Task: estimate the PET-OMat-S (machine-learned potential) result for BaPb2Br5Cl [Cm].
Answer: enthalpy of formation -1.54 eV atom⁻¹

Task: estimate the DFT-PBEsol result for In2PbBr6 [R3].
Answer: C13 7.25 GPa, C33 17.29 GPa, C44 6.61 GPa, isotropic Poisson ratio (VRH) 0.329, polycrystalline longitudinal elastic wave velocity vl 1.746 km s⁻¹ and polycrystalline transverse sound velocity 0.882 km s⁻¹

Task: estimate the MACE-MPA-0 (machine-learned potential) result for SrLaPt2Zn2 [P-3m1].
Answer: cell volume per atom 23.7 Å^3/atom

Q: What does r2SCAN+rVV10 give for AuAlS2 [P2/c] (+0.75% uniaxial strain along [001])?
A: The cell volume per atom is 18.6 Å^3/atom.

Task: estimate the PET-OMat-S (machine-learned potential) result for InGaAlBSb4 [Pm].
Answer: polycrystalline longitudinal elastic wave velocity vl 4.030 km s⁻¹, polycrystalline transverse sound velocity 2.226 km s⁻¹ and Debye temperature from elastic constants 241.8 K

Q: What does DFT (LDA) give for RbCd4P2As [R-3m]?
A: The cell volume per atom is 24.3 Å^3/atom.

Q: What does r2SCAN+rVV10+SOC give for Ir2CuMg [Cmm2]?
A: The electronic density of states near the Fermi level (within about 0.4 eV) is 0.673 states/eV per atom.

Q: What does PBEsol+D3(BJ) give for InBiSb2O6 [Pc] (remark: doubtful)?
A: The mh* (harmonic average over directions) is 2.420 m_e.

Task: estimate the DFT-r2SCAN result for SrS2 [I4/mcm].
Answer: shear modulus (VRH average) 31.42 GPa, Young's modulus (Voigt–Reuss–Hill average) 78.68 GPa, C11 88.51 GPa, C12 54.41 GPa and C13 24.46 GPa

Q: What does DFT-PBEsol give for CsNa2BiBr6 [R3] (biaxial ε∥ = -1.2%, (0001) plane)?
A: The softest optical mode frequency at q = 0 (negative if unstable) is 29.81 cm⁻¹, the one-third of the trace of the high-frequency dielectric tensor is 3.521, the long-wavelength refractive index n∞ averaged over polarisation directions is 1.876 and the birefringence (ne − no) is -0.010.

Q: What does HSE06+BSE give for CaLa2TiO6 [R3] (on the lattice of CaLa2HfO6) (remark: doubtful)?
A: The binding energy of the lowest zero-momentum exciton is 1.008 eV, the excitation energy of the lowest-lying bright excitonic state is 4.365 eV and the RI at 589 nm (incl. excitons) is 2.193.

Task: estimate the BLYP result for CoPd7 [Fm-3m] (remark: doubtful).
Answer: total magnetic moment per atom 0.47 μB per atom

Q: What does SCAN give for CaMg2Au2 [I4/mmm]?
A: The electronic density of states near the Fermi level (within about 0.2 eV) is 0.410 states/eV per atom.

Q: What does N12 give for Y2Ir2Cu [Immm]?
A: The cell volume per atom is 19.1 Å^3/atom.

Task: estimate the DFT-HSE06 result for ordered CdS0.5Te0.5 [Pmn2_1] (at p = 1.5 GPa) (remark: without LO-TO splitting).
Answer: highest phonon wavenumber at q = 0 (without LO–TO splitting) 278 cm⁻¹

Q: What does DFT-HSE06 give for NbAuAl [I4mm] (remark: doubtful: it includes the strain energy of another functional's geometry)?
A: The energy relative to the P63/mmc phase is -19.08 meV atom⁻¹.

Q: What does DFT (LDA) give for CsKRb3F5 [Cm] (remark: doubtful: it includes the strain energy of another functional's geometry)?
A: The ΔE_mix vs. C2/m CsRb4F5 and C2/m CsK4F5 is 2.274 meV atom⁻¹.

Task: estimate the DFT-PBEsol result for In2Au4PBi [I4/mmm].
Answer: softest optical mode frequency at q = 0 (negative if unstable) -29.61 cm⁻¹

Q: What does DFT-PBEsol give for InGa2P2As [I-4m2] (remark: without LO-TO splitting)?
A: The highest phonon wavenumber at q = 0 (without LO–TO splitting) is 348 cm⁻¹.

Q: What does DFT-HSE06 give for ZnHg3S4 [Amm2]?
A: The computed Eg^dir is 0.991 eV.

Q: What does DFT (LDA) give for ZrPtS2Se2 [P3m1]?
A: The electronic density of states near the Fermi level (within about 0.2 eV) is 0.147 states/eV per atom.

Task: estimate the r2SCAN+D3(BJ) result for CaMn2O8 [P-3m1].
Answer: softest optical mode frequency at q = 0 (negative if unstable) 54.58 cm⁻¹

Task: estimate the DFT-r2SCAN result for K3Rh3TeSe5 [Cm].
Answer: cell volume per atom 23.7 Å^3/atom

Q: What does RS-DDH give for MgGeN2 [I-42d] (at p = 9 GPa)?
A: The computed band gap is 4.67 eV.
As measured, MgGeN2 (Pna21) has a band gap of 4.28 eV (film, optical transmittance).

Q: What does r2SCAN-L give for Mg4Pt2GaGe [P-6m2] (remark: doubtful: it includes the strain energy of another functional's geometry)?
A: The enthalpy of formation is -0.60 eV atom⁻¹.

Task: estimate the r2SCAN+rVV10 result for Hf2Cr3Mn [R-3m] (uniaxially strained by +3.6% along [11-20]).
Answer: cell volume per atom 14.5 Å^3/atom

Q: What does EV93 give for ScNbO4 [C2/m]?
A: The computed band gap is 3.46 eV.
Experiment gives ScNbO4 (P2/c) an optical gap of 4.8 eV (from a fit with excitons, not a Tauc plot, at room temperature, by diffuse reflectance, on a powder).

Task: estimate the MS1 result for CoFeO3 [R3c].
Answer: total magnetic moment per atom 0.00 μB per atom

Task: estimate the r2SCAN+rVV10 result for TiTaN2 [Pmmn] (constrained to the TiMoN2 lattice).
Answer: electronic density of states near the Fermi level (within about 0.2 eV) 0.350 states/eV per atom

Task: estimate the DFT (LDA) result for ordered Ga0.5Al0.5N [R-3m] (uniaxially strained by +1.5% along [0001]).
Answer: cell volume per atom 8.8 Å^3/atom

Q: What does PBEsol+D3(BJ) give for Mg2BiAsO6 [Cmcm] (remark: doubtful: it includes the strain energy of another functional's geometry)?
A: The enthalpy of formation is -1.89 eV atom⁻¹.

Q: What does MVS give for ordered Ga0.75Al0.25As0.25Sb0.75 [P3m1] (-3% [11-20] uniaxial strain, lateral dimensions fixed)?
A: The computed band gap is 0.40 eV.